Simulation summary

With r2SCAN, we obtain for fluorite-type CoSi2 (space group Fm-3m) (-1.2% biaxial strain in the (001) plane) (remark: without LO-TO splitting) a maximum zone-center phonon frequency (no LO-TO splitting) of 357 1/cm.
With SevenNet-0 (machine-learned potential), we obtain for ordered Mg₀.₅Cd₀.₅SnO₂ (space group P3m1) (remark: without LO-TO splitting) a maximum zone-center phonon frequency (no LO-TO splitting) of 454 1/cm.
With LDA, we obtain for Ir1 Pt1 Si2 (space group P2₁/m) (-1% biaxial strain parallel to (010)) a volume of 14.2 A^3/atom.
With PBEsol, we obtain for ordered Ge₀.₁Si₀.₉ (space group Cm) (uniaxially strained by +1% along [010]) a volume of 20.4 A^3/atom.
Calculations on Ag1 Al1 Cu1 (space group I4mm) (at a pressure of 16 GPa) with LAK yield a mean density of states in a window of roughly ±0.2 eV centred on EF of 0.185 states/eV per atom and an average Fermi velocity of 12.12 10⁵ m/s.
With PBE, we obtain for Al1 Sb2 Sc1 (space group R3m) a formation energy of -0.27 eV/atom.
With PBE, we obtain for In6Sn (space group C2/m) (+1.5% biaxial strain in the (001) plane, other dimensions held) (remark: doubtful: the k-mesh, or the interpolation on it, may be too coarse) a mean density of states in a window of roughly ±0.2 eV centred on EF of 0.442 states/eV per atom.
Calculations on Al7 As6 Ga2 P3 (space group Cm) with PET-OMAD-S (machine-learned potential) yield a volume of 22.0 A^3/atom.
Calculations on VHfTaSe6 (space group P3m1) with PBE+D3(BJ) yield an a-axis length of 3.516 Å, a cell length c of 17.96 Å, a ρ_calc of 7.634 g/cm³, an average nearest-neighbor distance of 2.585 Å, a minimum first-shell distance around Se of 2.514 Å and a maximum first-shell Se–neighbour separation r_max of 2.636 Å.
Calculations on tantalum monophosphide (space group P6₃/mmc) (at a pressure of 2.5 GPa) with PBE yield a calculated energy band gap of 0.00 eV. When TaP (I41md) at ambient pressure is measured, the band gap is 0 eV (metallic, no gap).
Calculations on In2B3N3As2 (space group R3m) (at 3 GPa) with r2SCAN+rVV10 yield a change in cell volume of -3.326 %.
Calculations on Al4 Ga1 In1 N6 (space group Cm) (uniaxially strained by -1.5% along [100]) with PBEsol yield a volume of 11.3 A^3/atom.
Calculations on Nb1 O6 Sr2 Ti1 (space group P4/mmm) (using the Sr₂ZrNbO₆ cell parameters) with RPBE yield a mean density of states in a window of roughly ±0.2 eV centred on EF of 0.256 states/eV per atom.
With PBE, we obtain for Ga1 O3 Sc1 (space group Cm) ((010)-plane biaxial strain: -2.4%, cell clamped out of plane) a conduction-band effective mass of 0.41 m_e.
Calculations on Ag3 H4 Li1 Pd2 (space group Amm2) (uniaxially strained by +2% along [100]) with MS2 yield a mean density of states in a window of roughly ±0.2 eV centred on EF of 0.125 states/eV per atom.
With PET-MAD-S 1.6 (machine-learned potential), we obtain for As1 B5 N2 Sb2 (space group C2) a volume of 11.6 A^3/atom.
With PBE, we obtain for an ultrathin sheet of tungsten(IV) sulfide (isotropic in-plane strain of -1.5%) an E_strain of 7.835 meV per atom and a mean in-plane stress (σxx + σyy)/2 (negative in compression) of -2.954 N/m.
With SevenNet-0 (machine-learned potential), we obtain for Ag4TeO5 (space group P-1) (remark: without LO-TO splitting) a maximum zone-center phonon frequency (no LO-TO splitting) of 556 1/cm.
Calculations on ordered Mg₀.₂Zn₀.₈O (space group R3m) (-0.5% biaxial strain parallel to (0001)) with rigid-ion Morse (force field) yield an E_strain of 0.457 meV per atom and a half-trace of the in-plane stress tensor (compression negative) of -1.258 GPa.
Calculations on PbTaGe2 (space group Pmm2) with PBEsol yield an average Fermi velocity of 3.547 10⁵ m/s.
With PBEsol, we obtain for 2H-LiNbS2 (space group P63/mmc) (-1.2% uniaxial strain along [11-20]) (remark: without LO-TO splitting) a maximum zone-center phonon frequency (no LO-TO splitting) of 471 1/cm.
With HSE06, we obtain for ordered Mg₀.₅Zn₀.₅WO₄ (space group P2) (+1% biaxial strain parallel to (001)) a calculated energy band gap of 4.31 eV.
With PBE, we obtain for LuAlO3 (space group I4/mcm) a formation energy of -3.27 eV/atom.
With GW (G₀W₀@LDA), we obtain for Cl2 I1 Li1 (space group R3̄m) a calculated minimum direct band gap of 4.131 eV.
Calculations on technetium(IV) oxide (space group Fm3̄m) with PBEsol yield a formation energy of -1.23 eV/atom. As measured, TcO2 (P21/c) has a formation enthalpy of -103.7 kcal/mol (298 K).
With r2SCAN+D3(BJ), we obtain for zirconium nitride bromide (space group Pmmn) (+1.6% biaxial strain parallel to (001)) a maximum first-shell Zr–neighbour separation r_max of 2.164 Å and a strain perpendicular to the (001) plane of -1.385 %.
With PBE, we obtain for silicon(IV) oxide (space group P6₅22) (uniaxially strained by -0.75% along [0001]) a calculated minimum direct band gap of 5.753 eV. Measurements on unstrained SiO2 (P42/mnm) find an optical gap of 8.75 eV (single crystal, 290 K, optical absorption threshold).
With LDA, we obtain for cubic perovskite caesium calcium fluoride ((001)-plane biaxial strain: +3%, cell clamped out of plane) (remark: doubtful) a hole conductivity effective mass (directional harmonic mean) of 3.700 m_e.
With MACE-MPA-0 (machine-learned potential), we obtain for Ir1 Ni1 Si2 (space group Pmn2₁) (+1.5% shear, axes [100] and [001]) an E_strain of 1.150 meV per atom and a shear stress τ of 1.824 GPa.
Calculations on In1 Nb6 Pb1 (space group Pm3̄) (-3% biaxial strain parallel to (001)) with PBEsol yield a volume of 17.8 A^3/atom.
With PBEsol, we obtain for Heusler TiCo2Sn (space group Fm-3m) (+1% uniaxial strain along [110]) an average Fermi velocity of 2.719 10⁵ m/s, a highest spin moment of any atom of 1.013 μ_B, an E_strain of 0.885 meV per atom and a tension-positive uniaxial stress of 2.265 GPa. Experimentally, unstrained TiCo2Sn (Fm-3m) has an ordered moment of 1.03 μB (for Co, Moment per Co).
Calculations on Al5 As7 In2 (space group I4̄m2) ((110)-plane biaxial strain: +3%, cell clamped out of plane) with PBEsol yield a hole conductivity effective mass (directional harmonic mean) of 0.117 m_e, an E_strain of 19.02 meV per atom and a half-trace of the in-plane stress tensor (compression negative) of 3.941 GPa.